Computed values

- Cs2RbAsF6 (Fm-3m, no. 225): HSE12s+SOC volume 21 Å³/atom
- zinc-blende CdTe (F-43m), +1% biaxial strain in the (111) plane: r²SCAN volume 36 Å³/atom; vs lab value: unstrained CdTe (F-43m): volume 34.01 Å³/atom (diffraction)
- In2SnS (I-42d, no. 122): LDA volume 30 Å³/atom
- Mg3Te2S (Cc, no. 9), (001) plane strained biaxially by +1.5%: GGA-PBEsol volume 30 Å³/atom
- SnGe7C2 (I-4m2), +2% biaxial strain in the (100) plane: vdW-DF3-opt1 volume 20 Å³/atom
- 2H-tantalum(IV) sulfide, +3% [1-100] uniaxial strain: r2SCAN+D3(BJ) volume 20 Å³/atom; vs lab value: unstrained TaS2 (P63/mmc): volume 19.18 Å³/atom (diffraction)
- AuGeAs2 (C2/m, no. 12), (010) plane strained biaxially by +0.75%: PET-OMat-S (machine-learned potential) volume 21 Å³/atom
- ordered Cs0.5K0.5MgSb0.25P0.75 (I4mm, no. 107): GGA-PBEsol volume 29 Å³/atom
- Bi2Si2O7 (C2/m, no. 12), at a pressure of 12 GPa: GGA-PBEsol volume 12 Å³/atom
- Pd6Ge2Si (P-6, no. 174): GGA-PBEsol volume 14 Å³/atom
- Sb2GeS (I-42d, no. 122): BEEF-vdW volume 31 Å³/atom
- chalcopyrite ZnGeP2 (I-42d): PBE0 volume 20 Å³/atom; vs lab value: volume 20.05 Å³/atom (diffraction)